First-principles data

MACE-MPA-0 (machine-learned potential) gives NiSiC in No. 216 a formation energy of 0.7 eV per atom. PET-OMAD-S (machine-learned potential) gives 3C-SiC in F-43m (+1.5% shear strain between [001] and [110]) an energy relative to the unstrained cell of 1.612 meV/atom and a shear stress of 3.338 GPa. PBE predicts that SrBaF2Cl2 in No. 74 (+0.75% uniaxial strain along [001]) has a volume of 22 Å³ per atom. HSE06 gives Cd2RbKF6 in No. 225 a theoretical smallest direct gap of 5.095 eV. PBEsol gives calcium metaniobate in No. 136 an electron effective mass of 1.26 electron masses. PBEsol predicts that W2Ta3C5 in No. 12 (-1.5% biaxial strain in the (001) plane) has a density of states within about 0.2 eV of the Fermi level of 0.366 states/eV per atom, an energy relative to the unstrained cell of 11.73 meV/atom and a mean in-plane stress, positive in tension of -11.37 GPa. PBE0@PBE gives GeBi3SbSe7 in No. 156 (remark: doubtful: the step to a band edge, which was taken from another method's bands, may not hold here) a theoretical band gap of 0.9 eV. PBEsol gives Si2CGe in No. 8 a formation energy of 0.2 eV per atom. MACE-MPA-0 (machine-learned potential) gives Ruddlesden–Popper Nb2SrLi2O7 in No. 139 (+3% biaxial strain in the (001) plane) a volume of 13 Å³ per atom. As measured, unstrained Nb2SrLi2O7 (I4/mmm) has a volume of 11.76 Å³/atom (diffraction). r2SCAN gives VZrN2 in No. 123 (remark: doubtful) a volume of 11 Å³ per atom. SevenNet-0 (machine-learned potential) gives MoWO6 in No. 90 a lowest optical phonon at the zone centre (negative if imaginary) of -185.4 cm⁻¹. r2SCAN+D3(BJ) gives SnSiGe2 in No. 8 (remark: doubtful: it includes the strain energy of another functional's geometry) a formation energy of 0.1 eV per atom. PBE+U predicts that HoGdOs in Pnma has a volume of 24 Å³ per atom. r2SCAN+D3(BJ) predicts that a nanosheet of BiSbSeTe2 (+1% biaxial strain in its plane) (remark: doubtful) has an ionization energy of 5.3 eV. PBEsol predicts that Zn2EuGe2 in No. 129 (+4.5% biaxial strain in the (110) plane) has a strain normal to the (110) plane of -2.828 %. PBEsol predicts that HfZrGe2Si2 in No. 5 has a mean distance from the Hf site to its 14 nearest neighbours of 2.995 Å. PBEsol predicts that ZnPb4S4Se in No. 8 (on the lattice of Pb4CdS4Se) has a mean distance to the nearest neighbour of 2.630 Å and a mean distance from the Zn site to its 6 nearest neighbours of 2.779 Å. vdW-DF-cx gives W3HfC2 in No. 194 (+2% biaxial strain in the (0001) plane, other dimensions held) a theoretical band gap of 0.0 eV. PET-OMat-S (machine-learned potential) gives Al4CoPt3 in No. 146 a volume of 14 Å³ per atom. PBEsol gives VInCGe in No. 160 a formation energy of 0.7 eV per atom. PBE predicts that HfZnTl2S4 in No. 12 has a mean distance from the Hf site to its 6 nearest neighbours of 2.571 Å. PBEsol predicts that AlGaIn2S5O in No. 8 has a lattice constant a of 15.30 Å, a lattice constant b of 3.564 Å, a lattice constant c of 7.172 Å, a density of 4.414 g/cm³, a mean distance to the nearest neighbour of 2.267 Å and a β of the conventional cell of 104.8 °. PET-MAD-S 1.6 (machine-learned potential) gives Hf4CN3 in No. 65 (-0.5% biaxial strain in the (001) plane) a volume of 12 Å³ per atom. PBE gives GaInSb2 in No. 156 a formation energy of -0.1 eV per atom.